DFT results

[r2SCAN] orthorhombic Sr₄Pt₃Ag (space group Pmm2, orthorhombic): mean atoms-in-molecules (AIM) basin volume for Sr = 20.2 Å³, mean atoms-in-molecules (AIM) basin volume for Pt = 35.2 Å³, mean atoms-in-molecules (AIM) basin volume for Ag = 32.6 Å³
[r2SCAN] rhombohedral SrTiF₆ (strontium fluorotitanate) (space group R3̄m, rhombohedral): energy separation ΔE to the next valence band = 0.45 eV
[r²SCAN+rVV10] C6H14Cl5MoN2O2 (space group P-1): mean atomic volume = 11.8 Å^3/atom; vs experiment: volume = 12.09 Å³/atom (100 K, diffraction)
[r2SCAN] SrHfZn4 (space group P6/mmm): perceptual lightness L* = 77, CIE 1976 a* coordinate = 0.00, CIELAB b* = -2, C* (CIELAB color) = 2